Calculated properties

monoclinic Al7CrO10(OH)4 (space group #4) | r2SCAN+U | computed bandgap 3.99 eV
vacancy-ordered double perovskite K2TiCl6 (space group Fm-3m) | HSE | computed bandgap 3.39 eV
orthorhombic BaCuSF (space group #63) | HSE | computed bandgap 2.32 eV; vs measured: BaCuSF (P4/nmm): optical gap = 3.2 eV (at about 300 K)
tetragonal BiNbO4 (space group #141) | HSE | computed bandgap 3.83 eV; vs measured: BiNbO4 (phase not stated): band gap = 3.5 eV
cubic CsMgF3 (space group #221) | r2SCAN0 | computed bandgap 10.59 eV
Ba3TaBi2As3 (space group P63/mcm) | r²SCAN | computed bandgap 0.00 eV
EuSn3 (space group Pm-3m) | GGA-PBE | computed bandgap 0.00 eV
trigonal KBaBiCl6 (space group #163) | r2SCAN+rVV10 | computed bandgap 4.69 eV
EuSi(PO4)2 (space group P-3) | HSE | computed bandgap 4.37 eV
monoclinic Cs3CuCoO5 (space group #12) | GGA-PBEsol | computed bandgap 1.19 eV
orthorhombic BaNi5P3 (space group #63) | r²SCAN | computed bandgap 0.00 eV
2H-WSeS (space group #186) | HSE | computed bandgap 1.49 eV; vs measured: WSeS (P3m1): optical gap = 1.89 eV (film, 1 layer, 4 K, reflectance contrast and photoluminescence)
cubic Li2MgAl (space group #216) | HSE | computed bandgap 0.00 eV
orthorhombic RbRaBr3 (space group #62) | HSE | computed bandgap 4.97 eV
Cs2AgSbCl6 (space group P4mm) | HSE | computed bandgap 1.24 eV
cubic RbCu3As3 (space group #223) | r2SCAN+rVV10 | computed bandgap 0.00 eV